Simulation summary

HfRhNi₂ (P4/mmm, tetragonal), silver-on-rhodium substitution (AgRh), 1 of 8 replaced | r2SCAN | mean density of states in a window of roughly ±0.4 eV centred on EF: 0.532 states/eV per atom | spin polarization near the Fermi level: -39.17 % | max. atomic spin moment ms: 0.237 Bohr magnetons
pyrite-type GeN₂, niobium-on-germanium substitution (NbGe), 1 of 16 replaced | r2SCAN | lattice parameter a: 4.709 angstrom | ⟨dNN⟩ (dopant site, 6-fold coordination): 2.112 angstrom | relative change in volume per atom: 2.003 %
beta-Mg₂SiO₄, platinum-on-silicon substitution (PtSi), 1 of 8 replaced | LDA (remark: doubtful: it includes the strain energy of another functional's geometry) | substitution energy: 10.85 eV
SiGe (Pmm2, orthorhombic), magnesium-on-silicon substitution (MgSi) (site 3 of 5), 1 of 16 replaced | HSE06 | theoretical electronic gap between occupied and empty levels: 0.000 eV
TiIrCoAl (P4mm, tetragonal), (110) face, 4.3 Å thick | r2SCAN | mean nearest-neighbour distance: 2.451 angstrom | film thickness measured between the outermost atomic centers: 2.368 angstrom | minimum atomic pair distance r_min: 2.399 angstrom
CSn₂Pb (Pmn2₁, orthorhombic) | PBEsol | mean density of states in a window of roughly ±0.4 eV centred on EF: 0.401 states/eV per atom
Zr₈NbMoGa₆ (I4̄2m, tetragonal) | r2SCAN | formation energy from the elements: -0.56 eV/atom
InPS2Se2 (C2) | r2SCAN | electron band mass: 0.87 m₀
RhCoZnGa (F4̄3m, cubic), neutral gallium vacancy (VGa), supercell size: 32 atoms | SOGGA11 (remark: doubtful) | mean density of states in a window of roughly ±0.4 eV centred on EF: 1.109 states/eV per atom
Mg5ZnGa6 (Immm), In substituting for Mg (site 1 of 3), 1 in 15 | SevenNet-l3i5 (machine-learned potential) | substitution energy: 0.43 eV
Ga₂Al₃N₅ (I4/mmm, tetragonal), (001) face, 10.3 Å thick | BLYP | theoretical smallest direct gap: 2.800 eV [observed: Al0.6Ga0.4N (alloy, wurtzite, P63mc): band gap 4.72 eV (film, 295 K, optical transmission)]
A15 Nb₃Ga | HSE06 | mean density of states in a window of roughly ±0.4 eV centred on EF: 1.009 states/eV per atom
LaPt₂Ge (Cmcm, orthorhombic) | r²SCAN+rVV10 | mean density of states in a window of roughly ±0.2 eV centred on EF: 0.644 states/eV per atom
NbW₂Al (Immm, orthorhombic) | PBEsol+DMFT | theoretical Eg: 0.00 eV
LaYRuCu (F4̄3m, cubic), (110) face, 4.9 Å thick | HSEsol+SOC (remark: doubtful: it includes the strain energy of another functional's geometry) | specific surface energy: 0.85 J m-2
VSe (Cmcm, orthorhombic), gold-on-vanadium substitution (Au_V), 1 of 16 replaced | HSE06 (remark: doubtful: the moment doesn't fit the electron count, so bands are partly filled on this k-mesh) | theoretical largest eigenvalue gap in the neighborhood of the Fermi level: 1.872 eV | theoretical electronic gap between occupied and empty levels: 0.000 eV | total magnetization of the cell: 3.25 Bohr magnetons | max. atomic spin moment ms: 2.579 Bohr magnetons
YPd₄Al₃ (R3̄m, rhombohedral), neutral palladium on the yttrium site (PdY), supercell size: 32 atoms | r2SCAN | mean density of states in a window of roughly ±0.4 eV centred on EF: 0.367 states/eV per atom
Nb2Au (Fmmm) | HSE06 | bulk modulus K: 185 GPa
Cs2PbCrCl6 (I4/m) | PBEsol | lattice parameter a: 7.448 angstrom | cell length c: 10.51 angstrom
SrYCuSe₃ (Cmcm, orthorhombic), manganese-on-copper substitution (MnCu), 1 of 6 replaced | r²SCAN+rVV10 | substitution energy: 0.39 eV
stannite Cu₂ZnSnS₄, vanadium-on-copper substitution, 1 of 8 replaced | BEEF-vdW (remark: doubtful: the moment doesn't fit the electron count, so bands are partly filled on this k-mesh) | theoretical electronic gap between occupied and empty levels: 0.000 eV
RbGaP (C2/m, monoclinic) | N12-SX | theoretical smallest direct gap: 1.495 eV
Ti₃Mo₂Ni (P4/mmm, tetragonal) | HISS | mean density of states in a window of roughly ±0.4 eV centred on EF: 0.848 states/eV per atom
PdNi7Ge4 (Pm), Fe substituting for Ni (site 2 of 7), 1 in 14 | PET-OMat-S (machine-learned potential) | substitution energy: 0.58 eV
Co₃Ag (P6̄m2, hexagonal), gold-on-silver substitution (AuAg), 1 of 9 replaced | r²SCAN+rVV10 (remark: doubtful: the cells may differ in a second way, such as a distortion that only some of them made, so their differences needn't come from the stated change) | mean density of states in a window of roughly ±0.4 eV centred on EF: 0.747 states/eV per atom | total magnetization of the cell: 50.39 Bohr magnetons | max. atomic spin moment ms: 2.032 Bohr magnetons
Sr₃CoPtO₆ (R3̄c, rhombohedral), indium-on-cobalt substitution (InCo), 1 of 4 replaced | r2SCAN | total magnetization of the cell: 8 Bohr magnetons | max. atomic spin moment ms: 2.433 Bohr magnetons
Rb₂AgAuH₆ (I4/mmm, tetragonal), (100) face, 8.7 Å thick | HISS | theoretical Eg: 3.84 eV
KHgC₂N₂I (Cmcm, orthorhombic), neutral iodine vacancy (VI), supercell size: 28 atoms | r2SCAN | mean outward relaxation of the nearest neighbours around the defect: -0.110 angstrom | largest displacement of a host atom: 0.164 angstrom
Zr₄N₅ (I4/m, tetragonal), (100) face, 10.8 Å thick | HSE06 | mean density of states in a window of roughly ±0.2 eV centred on EF: 0.129 states/eV per atom
Nb₃S₄ (P6₃/m, hexagonal), lanthanum-on-niobium substitution (LaNb), 16.7% La doping | HSE06 | mean density of states in a window of roughly ±0.4 eV centred on EF: 0.253 states/eV per atom
ZrPt₅As (P4/mmm, tetragonal), neutral platinum self-interstitial (Ptᵢ), supercell size: 28 atoms | r2SCAN | largest displacement of a host atom: 0.174 angstrom
Ta₆WMo (I4/mmm, tetragonal) | SevenNet-l3i5 (machine-learned potential) | formation energy from the elements: -0.06 eV/atom